{"compound": "intermetallic SrAuAg₂", "space_group": "R3m, #160", "method": "LDA", "volume [Å³ per atom]": 23.0}
{"compound": "ScPd₅Ge₂ (scandium palladium germanide)", "space_group": "Immm, #71", "method": "PBEsol", "volume [Å³ per atom]": 16.1}
{"compound": "MnFeGe (manganese iron germanide)", "space_group": "Pmmn, #59", "method": "PBEsol", "volume [Å³ per atom]": 12.6}
{"compound": "Cs₄AsI", "space_group": "C2/m, #12", "method": "PBEsol", "volume [Å³ per atom]": 56.0}
{"compound": "Ta3WC3", "space_group": "R3m", "method": "r2SCAN", "volume [Å³ per atom]": 12.0}
{"compound": "intermetallic Nb₂Au", "space_group": "P4/nmm, #129", "method": "PET-MAD-S 1.6 (machine-learned potential)", "volume [Å³ per atom]": 17.9}
{"compound": "Ta₂Hf₂CN₃", "space_group": "P-3m1, #164", "method": "r2SCAN", "volume [Å³ per atom]": 11.2}
{"compound": "Mg₂ZnV₂O₈ (magnesium zinc vanadium oxide)", "space_group": "C2/m, #12", "method": "r²SCAN+D3(BJ)-ATM", "volume [Å³ per atom]": 10.9}
{"compound": "Sc₆SnPbS (scandium tin lead sulfide)", "space_group": "P3m1, #156", "method": "r2SCAN", "volume [Å³ per atom]": 22.3}
{"compound": "BaZn2Ga5", "space_group": "Immm", "method": "PBEsol", "volume [Å³ per atom]": 19.7}
{"compound": "intermetallic ZnInGa", "space_group": "C2/m, #12", "method": "PBEsol", "volume [Å³ per atom]": 19.3}
{"compound": "LaSc₃Al₄O₁₂ (lanthanum scandium aluminum oxide)", "space_group": "Im-3m, #229", "method": "r2SCAN", "volume [Å³ per atom]": 9.8}
{"compound": "GeSe", "space_group": "Imm2", "method": "HSE06", "volume [Å³ per atom]": 26.0, "experiment": "GeSe (Pnma): volume 22.91 Å³/atom (diffraction)"}
{"compound": "intermetallic V₈CrW₃", "space_group": "C2/m, #12", "method": "SevenNet-l3i5 (machine-learned potential)", "volume [Å³ per atom]": 13.9}
{"compound": "Hf3Ta4TiSi4", "space_group": "Amm2", "method": "r2SCAN", "volume [Å³ per atom]": 16.8}
{"compound": "intermetallic NiInSn", "space_group": "F-43m, #216", "method": "r2SCAN", "volume [Å³ per atom]": 19.5}
{"compound": "NbTi₂C₃ (niobium titanium carbide)", "space_group": "P-3m1, #164", "method": "MACE-MPA-0 (machine-learned potential)", "volume [Å³ per atom]": 10.6}
{"compound": "Mn₆Fe₃CoGe₆ (manganese iron cobalt germanide)", "space_group": "P312, #149", "method": "PBEsol", "volume [Å³ per atom]": 12.6}
{"compound": "Fe₆Ga₂B (iron gallium boride)", "space_group": "P-62m, #189", "method": "PET-OMat-S (machine-learned potential)", "volume [Å³ per atom]": 11.5}
{"compound": "Sc4Pd2CuIn", "space_group": "R-3m", "method": "MACE-MPA-0 (machine-learned potential)", "volume [Å³ per atom]": 19.2}
{"compound": "intermetallic Y₃NiIn₅", "space_group": "P-62m, #189", "method": "PET-OMat-S (machine-learned potential)", "volume [Å³ per atom]": 23.9}
{"compound": "YMn₂Si (yttrium manganese silicide)", "space_group": "R3m, #160", "method": "MACE-MPA-0 (machine-learned potential)", "volume [Å³ per atom]": 17.2}
{"compound": "Ga₃Al₂InSe₅S", "space_group": "Cm, #8", "method": "rev-vdW-DF2", "volume [Å³ per atom]": 25.2}
{"compound": "intermetallic Au₃CuIn", "space_group": "P2₁/c, #14", "method": "PET-MAD-S 1.6 (machine-learned potential)", "volume [Å³ per atom]": 17.3}
{"compound": "Al2Si2SO5", "space_group": "Cm", "method": "BEEF-vdW", "volume [Å³ per atom]": 12.1}
{"compound": "LaI₃ (lanthanum iodide)", "space_group": "Cmcm, #63", "method": "rVV10", "volume [Å³ per atom]": 39.5}
{"compound": "CsAsF₄", "space_group": "C2, #5", "method": "r2SCAN", "volume [Å³ per atom]": 21.0, "experiment": "CsAsF4 (P21): volume 21.10 Å³/atom (diffraction)"}
{"compound": "ordered Mg₁.₅Zn₁.₅La", "space_group": "R3m, #160", "method": "PET-OMAD-S (machine-learned potential)", "volume [Å³ per atom]": 22.5}
{"compound": "Sb4As2Se2S", "space_group": "C2/m", "method": "SevenNet-l3i5 (machine-learned potential)", "remark": "doubtful: it relaxed to a cell whose proportions differ from the given one's by over 8%", "volume [Å³ per atom]": 29.0}
{"compound": "intermetallic Zn₄CuAg₃", "space_group": "R-3m, #166", "method": "SevenNet-0 (machine-learned potential)", "volume [Å³ per atom]": 15.7}
{"compound": "Cr₆GaGe (chromium gallium germanide)", "space_group": "Pm-3, #200", "method": "SevenNet-0 (machine-learned potential)", "volume [Å³ per atom]": 12.1}
{"compound": "SnKFI₂", "space_group": "P2₁/m, #11", "method": "r²SCAN+rVV10", "volume [Å³ per atom]": 31.4}